At the AM05 level, hexagonal close-packed ruthenium shows a density of electronic states g(E) within roughly 0.4 eV on either side of the Fermi level of 0.768 states/eV per atom.
At the GGA-PBEsol level, antimony telluride (Immm) shows an average volume per atom of 30.6 Å3/atom. Measurements on Sb2Te3 (R-3m) find a volume of 31.24 Å³/atom (diffraction).
According to DFT-LDA, Zr3CN2 (P-1) has a density of electronic states g(E) within roughly 0.4 eV on either side of the Fermi level of 0.281 states/eV per atom.
At the WC level, the (110) surface of δ-TiH2 (Fm-3m) (13.9 Å film) shows a density of electronic states g(E) within roughly 0.2 eV on either side of the Fermi level of 0.539 states/eV per atom.
According to GGA-PBE, ordered Mg0.75Zn0.25Te (P-43m) has a calculated largest eigenvalue gap in the neighborhood of the Fermi level of 1.800 eV and a calculated HOMO-LUMO energy gap ΔEHL of 1.800 eV.
At the DFT-LDA level, a cadmium-on-aluminum substitution (Cd_Al) in ordered In0.5Al0.5Sb (R3m) (1 of 7 replaced) shows a unit-cell parameter a of 4.444 Å, a length of lattice vector c of 21.96 Å, an average of the 4 shortest interatomic distances from the doping site of 2.757 Å and a change in average atomic volume of 0.563 %.
At the GGA-PBE level, the ordered Mg0.2Hg0.8Te (100) surface (I-4m2) (4.6 Å thin film) (remark: doubtful: it includes the strain energy of another functional's geometry) shows a surface energy γ of 0.16 J m-2.
At the PW91 level, the tetragonal zircon bismuth vanadate (110) surface (I4_1/amd) (10.3 Å thin film) shows a CBM depth below vacuum of 5.24 eV.
According to SevenNet-0 (machine-learned potential), beta-tin Si (I41/amd) has an average volume per atom of 15.3 Å3/atom. Measurements on Si (Fd-3m) find a volume of 20.02 Å³/atom (diffraction).
According to PBE+rVV10L, the diamond-cubic germanium (111) surface (Fd-3m) (slab thickness 19.7 Å, H-passivated) has a calculated E_gap of 0.24 eV.
At the GGA-PBE level, rock-salt indium arsenide shows a density of electronic states g(E) within roughly 0.2 eV on either side of the Fermi level of 0.598 states/eV per atom and an average electron speed at the Fermi level of 8.066 10⁵ m/s.
According to DFT-LDA, a neutral oxygen-site vacancy (V_O) (site 2 of 2) in Li2TaSbO6 (R3) (40-site supercell, all Δμ = 0 relative to the elemental phases) (remark: doubtful) has a defect formation energy of 4.38 eV.
At the PBE+D3(BJ) level, a thin (110)-oriented layer of lithium zinc phosphide (~14 Å thick, outermost Li replaced by In) shows a VBM depth below vacuum of 3.89 eV.
At the PBE+rVV10L level, the (11-20) surface of MgAl (R-3m) (9.2 Å film) shows a density of electronic states g(E) within roughly 0.2 eV on either side of the Fermi level of 0.415 states/eV per atom.
According to DFT-LDA, PdNiGe (P4/nmm) has a density of electronic states g(E) within roughly 0.4 eV on either side of the Fermi level of 0.230 states/eV per atom.
At the rev-vdW-DF2 level, a sheet of TlI (Cmcm) (2 layers) shows a VBM depth below vacuum of 5.28 eV. As measured, TlI (Cmcm) has an ionisation energy of 5.6 eV (p-type).